DFT-HSE06 predicts that Ti3AlC in Pm-3m (+0.75% uniaxial strain along [110]) (remark: without LO-TO splitting) has a highest Γ-point phonon frequency of 721 cm⁻¹.
DFT-PBEsol predicts that tetragonal B₄P₂AsSb in #115 (remark: without LO-TO splitting) has a highest Γ-point phonon frequency of 744 cm⁻¹.
DFT (LDA) gives cubic Pd₃In in #221 (remark: without LO-TO splitting) a highest Γ-point phonon frequency of 213 cm⁻¹.
r2SCAN+D3(BJ) gives tetragonal BaMgBiF in #129 ((001) biaxial strain, ε∥ = +2%, ε⊥ = 0) (remark: without LO-TO splitting) a highest Γ-point phonon frequency of 264 cm⁻¹.
SevenNet-l3i5 (machine-learned potential) predicts that orthorhombic GaAlB₂As₄ in #38 (remark: without LO-TO splitting) has a highest Γ-point phonon frequency of 638 cm⁻¹.
DFT-r2SCAN predicts that trigonal TaCo₂P₂ in #164 (remark: without LO-TO splitting) has a highest Γ-point phonon frequency of 440 cm⁻¹.
DFT-r2SCAN gives Ba4SSe3 in Cmmm (+1.2% biaxial strain in the (100) plane) (remark: without LO-TO splitting) a highest Γ-point phonon frequency of 175 cm⁻¹.
PET-OMAD-S (machine-learned potential) predicts that Zr3Pt4As4 in I-42m (remark: without LO-TO splitting) has a highest Γ-point phonon frequency of 238 cm⁻¹.
SevenNet-0 (machine-learned potential) gives cubic PtCu₃ in #221 (biaxial ε∥ = +2.4%, (001) plane) (remark: without LO-TO splitting) a highest Γ-point phonon frequency of 214 cm⁻¹.
DFT-r2SCAN gives trigonal In₂Ga₂Sb₃As in #156 (remark: without LO-TO splitting) a highest Γ-point phonon frequency of 217 cm⁻¹.
DFT-HSE06 gives tetragonal AgY₂ScC in #123 (remark: without LO-TO splitting) a highest Γ-point phonon frequency of 446 cm⁻¹.
DFT-r2SCAN gives GaTaO4 in Cmmm (+2% uniaxial strain along [100]) (remark: without LO-TO splitting) a highest Γ-point phonon frequency of 809 cm⁻¹.
DFT-HSE06 predicts that L10 TaIr (+1.5% axial strain along [100] at fixed cross-section) (remark: without LO-TO splitting) has a highest Γ-point phonon frequency of 171 cm⁻¹.
rVV10 gives ZrV2S4Se2 in P-3m1 (remark: without LO-TO splitting) a highest Γ-point phonon frequency of 361 cm⁻¹.
DFT-HSE06 gives wurtzite cadmium telluride (shear strain of +3% between the [112̄0] and [11̄00] directions) (remark: without LO-TO splitting) a highest Γ-point phonon frequency of 142 cm⁻¹. In experiments on unstrained CdTe (F-43m), the highest zone-centre phonon is 141 cm⁻¹ (Raman scattering).
DFT-r2SCAN predicts that monoclinic SrCaSn₃O₈ in #8 (remark: without LO-TO splitting) has a highest Γ-point phonon frequency of 626 cm⁻¹.